GW (G0W0 from PBE) run on 2H-tungsten diselenide (P63/mmc, hexagonal) (remark: doubtful) finished: calculated smallest direct gap = 2.241 eV [measured: smallest direct gap 1.69 eV (0 K, reflectance of the A exciton)]
GGA-PBEsol run on Fe-Co-Ni compound FeCoNi2 (R-3m, rhombohedral), (0001) plane strained biaxially by -1% finished: strain normal to the (0001) plane = 0.499 %
SevenNet-l3i5 (machine-learned potential) run on manganese cobalt nickel silicide (MnCoNiSi) (F-43m, cubic) (remark: without LO-TO splitting) finished: highest zone-center phonon = 288 cm-1
GGA-PBEsol run on Mn-Fe-Pt compound MnFe6Pt (P4/mmm, tetragonal), uniaxial [110] strain of -1% finished: magnetic moment = 2.14 μB/atom
PBE+D3(BJ) run on ordered W0.5Mo0.5SeTe (P3m1, trigonal) finished: volume = 21.9 Å³/atom
GW (G0W0 from PBE) run on 2H beta-gallium selenide, sheared by +3.38% between the [1-100] and [0001] axes finished: calculated smallest direct gap = 1.779 eV [measured: unstrained GaSe (P63/mmc): smallest direct gap 1.97 eV (powder, diffuse reflectance)]
GGA-PBE run on Ag-Cu-Sn compound Ag11CuSn4 (Pmm2, orthorhombic), (001) plane strained biaxially by -2.4% finished: lattice constant a = 4.680 Å, lattice constant b = 5.915 Å, lattice constant c = 10.80 Å, density = 9.582 g/cm³, mean distance to the nearest neighbour = 2.909 Å, shortest distance from Sn to its first shell of neighbours = 2.912 Å
GGA-PBEsol run on Rb2SeBr6 (Fm-3m, cubic), in the unit cell of K2SeBr6 finished: bulk modulus = 17 GPa